Calculated properties

Q: What does DFT-r2SCAN give for triclinic Ba2C4O4N4 [P-1, No. 2]?
A: The volume is 13.8 Å³ per atom.
As measured, it has a volume of 13.70 Å³/atom (293 K, diffraction).

Q: What does DFT-r2SCAN give for LuAgSi [P-62m]?
A: The superconducting temperature at other mu star (0.10) is 0.00 K and the superconducting temperature at other mu star (0.16) is 0.00 K.